DFT results

Within MACE-MPA-0 (machine-learned potential), Ni-site Fe (next to 2 Cr, 8 Ni and 2 Sb) in CrNi<sub>6</sub>Sb in #123 (substituted fraction x = 1/24) is found to have a substitutional energy of 0.2 eV.
Pt<sub>5</sub>P<sub>2</sub>(001) surface in #15 (11.0 Å thick layer) was studied in r2SCAN+SOC, where its WF equals 4.9 eV.
MgPb<sub>4</sub>S<sub>4</sub>Se(010) surface in #12 (8.2 Å thick layer) was studied in HSE06, where its electron affinity (EA) equals 3.0 eV.
Ti<sub>2</sub>Ni in #139 was studied in HSE06, where its mean density of states in a window of roughly ±0.2 eV centred on E<sub>F</sub> equals 0.521 states/eV per atom and its average band velocity magnitude at E<sub>F</sub> equals 5.063 10⁵ m/s.
Within LDA, neutral interstitial O in LaSc<sub>2</sub>O<sub>4</sub> in #227 (56-atom supercell) is found to have a mean density of states in a window of roughly ±0.4 eV centred on E<sub>F</sub> of 0.233 states/eV per atom.
Within r2SCAN+SOC, LaPdAs in #63 (remark: doubtful: the average over energy may be far from the value at the Fermi level itself, and can even change the other way) is found to have a mean density of states in a window of roughly ±0.4 eV centred on E<sub>F</sub> of 0.419 states/eV per atom.
A neutral vacancy on the Ge sublattice (10-fold site) in Ti<sub>5</sub>Ge<sub>3</sub> in #69 (in the titanium-rich limit, using a cell of 32 atoms) was studied in PBEsol, where its E<sub>form</sub> equals 2.8 eV.
Within HSE06+D3, a sheet of ZnTe in R-3m (2 layers) is found to have a calculated energy band gap of 1.8 eV. In the lab, bulk ZnTe (F-43m) shows a band gap of 2.39 eV (2 K).
Within PBEsol, Y4PoTe3 in Pm-3m (remark: doubtful: the cell and its end members may not have kept one structure) is found to have a mixing enthalpy with respect to Fm-3m YPo and Fm-3m YTe of 8.009 meV/atom.
The (11-20) surface of ZrTiNi2Ge2 in R3m (4.0 Å film) was studied in r2SCAN+rVV10, where its IP equals 4.1 eV.
GdPtP(11-20) surface in #187 (8.2 Å thick layer) was studied in HSE06 (remark: doubtful: it includes the strain energy of another functional's geometry), where its γ<sub>surf</sub> equals 1.5 J/m2.
CsRbInBiI<sub>6</sub> in #146 was studied in HSE06, where its volume equals 50 Å³ per atom.